Computed values

DFT-r2SCAN run on Hf2Ta4V7 in R-3m finished: formation energy from the elements = -0.01 eV/atom
r2SCAN+rVV10 run on tetragonal ordered In₀.₅Ga₀.₃₇₅Al₀.₁₂₅ in #139 finished: ħω_p,a = 10.25 eV, b-axis plasma frequency = 10.25 eV, plasma frequency for light polarized along c = 10.05 eV, plasma frequency maximized over polarization directions = 10.25 eV
r2SCAN's bands fitted to HSE06's (with spin-orbit coupling) run on tetragonal AgGa₅S₈ in #111 finished: band-gap energy of the bands employed, from HSE06 with spin-orbit coupling (SOC) = 2.32 eV
rev-vdW-DF2 run on tetragonal Tl₂MgF₄ in #139 finished: magnetization M = 0.00 μB/atom
DFT-r2SCAN run on trigonal Li₁₈ZnNi₃Mn₄(CO₃)₈F₁₈ in #143 finished: shear modulus μ = 49 GPa, Young's modulus = 125 GPa
revTPSS run on rhombohedral Sc₇Se₃S₅ in #160 finished: calculated density = 4.06 g/cc, DOS at EF = 0.40 per eV per atom
DFT-PBEsol run on Ti4As3 in I-43d finished: formation energy from the elements = -0.97 eV/atom
r2SCAN+rVV10 run on tetragonal ZnAuPS₄ in #82 finished: incompressibility = 52 GPa
linear response in PBEsol run on MoTc4Si3 in I4/mcm finished: dimensionless e-ph coupling constant = 1.14
r2SCAN+rVV10 run on tetragonal BeGeN₂ in #115 finished: shear modulus μ = 159 GPa, Young's modulus = 384 GPa
DFT-r2SCAN run on Sc2O3 in R-3c finished: formation energy from the elements = -3.83 eV/atom [experimental value: Sc2O3 (Ia-3): formation enthalpy = -1908 kJ/mol, or -3.956 eV/atom (298 K, Kubaschewski thermochemical tables)]
r2SCAN+rVV10 run on chalcopyrite copper aluminium ditelluride finished: formation energy from the elements = -0.40 eV/atom
DFT-HSE06 run on Pb2HfTiO6 in R3 finished: calculated minimum direct band gap = 4.30 eV, bandgap calculated with spin–orbit coupling (SOC) = 3.57 eV, calculated density = 6.41 g/cc, formation energy ΔEcp relative to the most competing phases = 22 meV atom⁻¹
Boltzmann equation in PET-OMat, on a structure that the potential relaxed and DFT didn't run on tetragonal CuPtO₂ in #119, temperature: 300, grain: 50 finished: MLIP-BTE ⟨κ_lat⟩ at room temperature = 12.66 W/(m K), highest principal lattice thermal conductivity at room temperature from the Peierls–Boltzmann equation with a machine-learned force field = 16.53 W/(m K), lattice thermal conductivity along the least conductive direction at room temperature (BTE, machine-learned potential) = 10.73 W/(m K), lattice thermal conductivity anisotropy ratio κ_max/κ_min at room temperature (BTE, machine-learned potential) = 1.54, average isotopically pure lattice thermal conductivity at room temperature (BTE, machine-learning potential) = 12.78 W/(m K), MLIP-BTE average phonon linewidth normalized by frequency at room temperature = 1.03 %
r2SCAN+rVV10 run on orthorhombic CsTl₃Mn₂Sn₂Te₈ in #16 finished: volume = 33.5 Å^3/atom
HSE06+D3 run on rhombohedral AuSiAs in #160 (remark: without LO-TO splitting) finished: ω_max(Γ) = 503 cm^-1
HSEsol run on hexagonal Be₄TeO₇ in #186 finished: calculated band gap = 4.88 eV
DFT-r2SCAN run on SbTe4 in P21/m finished: Fermi velocity (RMS average) = 10.69 10⁵ m/s, ħω_p,a = 4.96 eV, b-axis plasma frequency = 5.93 eV, plasma frequency for light polarized along c = 6.31 eV
DFT-HSE06 run on tetragonal Cs₂ZnPb in #84 finished: formation energy from the elements = -0.12 eV/atom
DFT-r2SCAN run on Sc3InO2 in Pmmn, (012) surface finished: surface energy γ = 1.21 J/m²
DFT-r2SCAN run on rhombohedral ScAlF₆ in #148, temperature: 300 finished: highest principal lattice thermal conductivity (LTC) at room temperature from an r2SCAN phonon BTE calculation = 6.86 W/(m K), directionally averaged lattice thermal conductivity κl at room temperature for a monoisotopic composition (Peierls–Boltzmann equation, r2SCAN) = 5.71 W/(m K), Γ_4ph/Γ_total of heat-carrying phonons at room temperature (r2SCAN, BTE) = 15.5 %, MFP below which phonons contribute 50% of κ_lat at room temperature (r²SCAN, BTE) = 6.1 nm, lattice contribution to the thermal conductivity along a at room temperature (Boltzmann transport, r2SCAN functional) = 5.13 W/(m K), κ_lat,b (300 K, BTE, r2SCAN) = 5.13 W/(m K)
DFT-PBEsol run on monoclinic CaHf₃S₆ in #12, wavelength: 633, thickness: 10 finished: a* = -11, CIELAB b* = -13, C* = 17, solar absorption efficiency of a flat surface = 61 %, luminous transmittance in daylight (10 nm film) = 67 %, width of the hyperbolic energy window = 0.89 eV
DFT-r2SCAN run on rhombohedral Mg₂AlVO₆ in #146 finished: shear modulus μ = 95 GPa, Young's modulus = 242 GPa
r2SCAN+rVV10 run on monoclinic InSbS₃ in #11 finished: volume = 26.6 Å^3/atom